Simulation summary

## Mg₃YZn₃ (0001) surface (P6₃/m, No. 176), 9.1 Å film
DFT (r2SCAN) results
remark: doubtful
density of states within about 0.2 eV of the Fermi level: 0.641 states/eV per atom

## Cu2CdSiS3Se (Cm), (010) surface, 3.9 Å film
hybrid DFT (HSE06) results
mean distance to the nearest neighbour: 2.223 Å
distance between the film's outermost nuclei: 3.517 Å
shortest distance between two atoms: 2.149 Å

## YZrCu₂Ga₂ (P6̄m2, No. 187)
PET-OMat-S (machine-learned potential) results
shear modulus (Hill average): 55.22 GPa
Young's modulus (Hill average): 138.6 GPa
elastic constant C11: 186.0 GPa
elastic constant C12: 57.49 GPa
elastic constant C13: 59.87 GPa
elastic constant C33: 131.1 GPa

## Ag₂In₅Sn (010) surface (Cm, No. 8), 6.4 Å film
DFT (r2SCAN) results
remark: doubtful
density of states within about 0.2 eV of the Fermi level: 0.315 states/eV per atom

## Mg₂CdZn₃S₆ (P31m, No. 157)
DFT (PBEsol) results
volume: 21.2 Å³ per atom

## AgAl3 (Pmmn), (100) surface, 8.7 Å film
DFT (r2SCAN) results
surface energy: 1.00 J/m²

## CaHgBr₂ (112̄0) surface (R3̄m, No. 166), 18.7 Å film
MS-PBEl results
remark: doubtful: it includes the strain energy of another functional's geometry
surface energy: 0.23 J/m²

## Ge4SSe3 (P21/m), sheet, 3 layers
DFT-LDA results
mean electron effective mass: 0.19 electron masses

## Rh₃CoGa₄ (110) surface (P4/mmm, No. 123), 10.5 Å film
DFT (PBEsol) results
work function: 4.93 eV

## PtPd₂Cu (001) surface (Cmcm, No. 63), 3.8 Å film
DFT (r2SCAN) results
computed band gap: 0.00 eV

## WRh₅ (Amm2, No. 38), neutral rhodium vacancy defect (Vac_Rh) (site 5 of 5), 36-atom cell, W-rich
DFT (r2SCAN) results
formation energy: 2.10 eV

## TiNb₅ (100) surface (Cmmm, No. 65), 4.6 Å film
r2SCAN+SOC results
remark: doubtful: it includes the strain energy of another functional's geometry
surface energy: 2.15 J/m²

## Hf₆AlAs₂ (101̄0) surface (P6̄2m, No. 189), 12.5 Å film
hybrid DFT (HSE06) results
computed band gap: 0.00 eV

## GaAl₅As₄Sb₂ (P3m1, No. 156)
SCAN+rVV10 results
computed gap between filled and empty levels: 0.083 eV

## Ta₃Nb₅C₄N₄ (Cm, No. 8), substitutional oxygen impurity at the nitrogen site (O_N) (site 4 of 4), 1 in 12
DFT (r2SCAN) results
density of states within about 0.4 eV of the Fermi level: 0.375 states/eV per atom

## Sr₂Au₂Ge₃ (P2₁/m, No. 11), substitutional zinc impurity at the germanium site (Zn_Ge) (9-fold site), 1 in 12
DFT (r2SCAN) results
substitution energy: 0.04 eV

## CaCu₂O₂ (I4₁/amd, No. 141), substitutional cobalt impurity at the copper site (Co_Cu), 25% Co
hybrid DFT (HSE06) results
computed widest gap near the Fermi level: 2.160 eV
computed gap between filled and empty levels: 2.160 eV
net spin moment of the cell: 2 μB
largest spin moment on one atom: 1.799 μB

## Co₂PtNi (I4/mmm, No. 139)
DFT (PBEsol) results
elastic constant C12: 210.0 GPa
elastic constant C13: 181.7 GPa
elastic constant C33: 358.5 GPa
elastic constant C44: 140.9 GPa
largest spin moment on one atom: 1.772 μB
Poisson's ratio (Hill average): 0.296

## Ir8Rh2Co (C2/m), (001) surface, 5.8 Å film
hybrid DFT (HSE06) results
remark: doubtful: it includes the strain energy of another functional's geometry
surface energy: 3.04 J/m²

## Ti₂MnRh₂AuGa₂ (P4̄m2, No. 115)
DFT (r2SCAN) results
density of states within about 0.4 eV of the Fermi level: 0.404 states/eV per atom

## Mg₂CdZnO₄ (P4̄m2, No. 115), substitutional silver impurity at the zinc site (Ag_Zn), 1 in 8
DFT (r2SCAN) results
lattice constant a: 3.339 Å
lattice constant c: 9.278 Å
mean distance from the doped site to its 4 nearest neighbours: 2.181 Å
change in volume per atom: 0.930 %

## MgZr₂ (101̄1) surface (C2/m, No. 12), 13.7 Å film
r2SCAN+SOC results
remark: doubtful: it includes the strain energy of another functional's geometry
surface energy: 1.46 J/m²

## lithium chloride (LiCl) (F4̄3m, No. 216), (110) facet, 11.5 Å film
DFT (r2SCAN) results
computed band gap: 6.63 eV
expt.: bulk LiCl (rock salt, Fm-3m): band gap 9.4 eV (mostly low-temperature values)

## TlSbO₄ (010) surface (Cmmm, No. 65), 10.8 Å film
WC results
ionization potential: 7.31 eV

## Ga₇AlP₄As₄ (R3m, No. 160), neutral arsenic vacancy defect (Vac_As) (site 3 of 4), 48-atom cell
BLYP results
remark: doubtful
computed widest gap near the Fermi level: 0.333 eV

## BaLaTe2 (R-3m), (10-10) surface, 5.4 Å film
hybrid DFT (HSE06) results
remark: doubtful: it includes the strain energy of another functional's geometry
surface energy: 0.63 J/m²

## ZrFe₅Ga₇ (C2, No. 5), neutral gallium vacancy defect (Vac_Ga) (next to 4 Fe and 6 Ga), 26-atom cell, from the pure elements
rMS-RPBEl results
remark: doubtful: it includes the strain energy of another functional's geometry
formation energy: 1.54 eV

## ordered Sn₀.₆Ge₀.₄ (C2, No. 5), neutral tin vacancy defect (Vac_Sn) (site 6 of 6), 30-atom cell
hybrid DFT (HSE06) results
density of states within about 0.4 eV of the Fermi level: 0.224 states/eV per atom

## indium(II) telluride (InTe) (R3̄m, No. 166), 2D form, 3 layers
HSE06+D3 results
electron affinity: 3.96 eV

## ordered HfS₀.₅Se₁.₅ (P2/m, No. 10)
r2SCAN+D3(BJ) results
computed widest gap near the Fermi level: 0.838 eV
computed gap between filled and empty levels: 0.838 eV
expt.: HfS0.5Se1.5 (alloy, P-3m1): band gap 1.35 eV (300 K, optical absorption edge)

## calcium metavanadate (CaV₂O₆) (C2/m, No. 12), substitutional chromium impurity at the vanadium site (Cr_V), 16.7% Cr
HISS results
computed gap between filled and empty levels: 4.188 eV
net spin moment of the cell: 1 μB
largest spin moment on one atom: 0.918 μB

## Ta₁₆AgAu (C2/m, No. 12)
DFT (r2SCAN) results
volume: 17.9 Å³ per atom